First-principles data

formula	symmetry	system	observed	theory	remark	highest optical phonon frequency at Γ [1/cm]
ordered Sn0.75Ge0.25	P-4m2	-2.4% biaxial strain in (001), no Poisson relaxation	-	GFN1-xTB (tight binding)	without LO-TO splitting	241
CoAl2	P-3m1	under an applied pressure of 2 GPa	-	EAM (force field)	without LO-TO splitting	362
TiSiC2	P3m1	-	-	PBEsol	without LO-TO splitting	804
Sr2PbTiO6	P4/mmm	-	-	PBEsol	without LO-TO splitting	768
FeNi3B2	Fmm2	-	-	PET-OMat-S (machine-learned potential)	without LO-TO splitting	492
CdCl2-type magnesium dichloride	-	under an applied pressure of 4 GPa	-	PBE+D3(BJ)	without LO-TO splitting	368
rock-salt niobium monocarbide	Fm-3m	-	zone-centre TO phonon 17 THz (zone-centre optical mode, TO and LO not distinguished)	LDA	without LO-TO splitting	543
cubic boron phosphide	-	-4.5% strain along the [111] axis, no transverse cell relaxation	unstrained BP (zinc blende, F-43m): highest zone-centre phonon 794 cm⁻¹ (300 K, Raman scattering)	PBEsol	without LO-TO splitting	875
Ba2SbI	P4/mmm	-	-	revPBE+D3(BJ)	without LO-TO splitting	118
orthorhombic perovskite rubidium niobate	-	(001) in-plane biaxial strain of -3%	-	PBEsol	without LO-TO splitting	634
α-germanium monotelluride	-	+1.6% biaxial strain in (11-20), no Poisson relaxation	unstrained GeTe (rhombohedral ferroelectric, R3m): highest zone-centre phonon 127 cm⁻¹ (Raman scattering)	r²SCAN	without LO-TO splitting	160
zirconium germanate	P-42_1m	-	ZrGeO4 (I41/a): highest zone-centre phonon 802 cm⁻¹ (powder, Raman spectroscopy)	PBE	without LO-TO splitting	765